Computed values

According to r²SCANh, In26CN27 [No. 216] has an atomic volume of 15.0 Å^3/atom.

According to r²SCANh, Zn16ZrSi7O32 [I-4] has a calculated E_g^SOC of 4.31 eV, a ρ_calc of 4.76 g/cc and a ΔE vs. competing phases of 46 meV per atom.

At the DFT (r2SCAN) level, Cd5Te4Se [No. 156] shows a bulk modulus B_0 of 42 GPa.

At the DFT (r2SCAN) level, Ag2BeSiS4 [No. 82] shows a ρ_calc of 4.14 g/cc, a ΔE vs. competing phases of -3 meV per atom and an energy of cohesion of 3.91 eV per atom.

At the DFT (r2SCAN) level, Mo6Fe3NiN2 [No. 4] shows a site magnetic moment (max.) of 2.83 μ_B, a magnetization of 0.62 T, an absolute spin polarisation at the Fermi level of 39 % and a magnetic energy difference ΔE = E_other − E_FM (lowest-energy other order) of 31 meV per magnetic atom.

At the DFT (r2SCAN) level, the (001) Rh3AuZn4 surface [No. 47] shows a r2SCAN molecular adsorption energy of H2O of -0.37 eV.

At the DFT (r2SCAN) level, the (321) CaCu9Si2 surface [No. 141] shows a surface energy of 1.46 J m⁻².

According to DFT (r2SCAN), V(Zn)^{0} in spinel Y2ZnS4 (Zn-rich) has an energy of formation of 4.22 eV.

In the lab, WN2 (phase not stated) shows a density of 7.7 g/cm³ (298 K). At the DFT (r2SCAN) level, tungsten dinitride [No. 181] shows a ρ_calc of 5.65 g/cc, a ΔE vs. competing phases of 173 meV per atom and an energy of cohesion of 6.15 eV per atom.

At the r²SCAN+rVV10 level, MoAl31Bi16P16 [No. 5] (remark: the magnetic order is undecided) shows a site magnetic moment (max.) of 1.90 μ_B, a magnetization of 0.02 T and a magnetic energy difference ΔE = E_other − E_FM (lowest-energy other order) of 0.0 meV per magnetic atom.

As measured, Mg2SiO4 (Pnma) has a density of 3.22 g/cm³ (forsterite, specific gravity). According to r²SCAN+U, forsterite (Mg2SiO4) [Pnma] has a ρ_calc of 3.23 g/cc and a ΔE vs. competing phases of -28 meV per atom.

According to hybrid DFT (HSE06), Ca2AlTiSi2O9F [No. 1] has a calculated min. direct gap of 5.29 eV.

At the RPBE level, Ca2MgCu2 [No. 15] (remark: +2.23 eV on another face) shows a ΔE_H* − ΔE_S* (RPBE) of 1.88 eV.

At the DFT (r2SCAN) level, La17Sn6MoO36 [No. 1] (remark: the magnetic order is undecided) shows a magnetic moment of 0.05 μB per atom.

According to DFT (r2SCAN), the (111) CsCl-type LaIn surface has a work function φ of 3.43 eV.

According to r²SCAN+rVV10, InSbSe [No. 12] has a ρ_calc of 5.61 g/cc, a ΔE vs. competing phases of 42 meV per atom and an energy of cohesion of 3.13 eV per atom.

At the DFT (r2SCAN) level, MgZn11Ti24O60 [No. 44] shows a ρ_calc of 3.73 g/cc, a ΔE vs. competing phases of 115 meV per atom and an energy of cohesion of 5.96 eV per atom.

At the r²SCAN+rVV10 level, the (101) surface of Na2Se2O7 [P-1] shows a surface energy of 0.33 J m⁻².

Measurements on Zn3P2S8 (P-4n2) find a volume of 21.31 Å³/atom (diffraction). At the DFT (r2SCAN) level, Zn3P2S8 [No. 118] shows an atomic volume of 21.5 Å^3/atom.

According to DFT (r2SCAN), the (111) surface of CaCu4P2 [P42/mnm] has a work function φ of 3.51 eV.

At the r²SCAN+rVV10 level, the (332) surface of Nd3Au3Bi4 [I-43d] (remark: may be polar) shows a surface energy of 1.08 J m⁻².

According to DFT (r2SCAN), the (010) surface of CaGaO(BO3) [Ccc2] has an ionization potential of 6.42 eV.

According to hybrid DFT (HSE06), LaSb3S6 [No. 11] has a calculated E_g of 1.69 eV.

At the DFT (r2SCAN) level, G-phase Zr6Ni7Al16 shows a bulk modulus B_0 of 141 GPa.

According to DFT (r2SCAN), the (100) surface of ScHf5N4 [C2/m] has a work function φ of 3.51 eV.

According to DFT (r2SCAN), CuGa3As2Te2 [No. 115] has an atomic volume of 24.9 Å^3/atom.

When CaCrO4·H2O (Pbca) is measured, the volume is 11.57 Å³/atom (diffraction). At the DFT (r2SCAN) level, CaCrO4·H2O [No. 61] shows an atomic volume of 11.3 Å^3/atom.

According to DD-RSH-CAM, Ba5V3O12F [P63/m] has a calculated fundamental gap at the DD-RSH-CAM level of 7.89 eV.

At the DFT (r2SCAN) level, Sr2OI2 [Ibam] shows a ρ_calc of 4.60 g/cc, a ΔE vs. competing phases of -18 meV per atom and an energy of cohesion of 4.19 eV per atom.

According to HSEsol, Mg7Cd8GeSe8S8 [No. 8] has a magnetic moment of 0.00 μB per atom.

According to a fit to the RPA's screening (on r²SCAN's bands), bismuth scandate [No. 161] has an inverse screening length of 1.38 Å⁻¹.

According to r²SCAN+rVV10, SrCaLaBiO6 [No. 7] has an E_form of -2.65 eV per atom.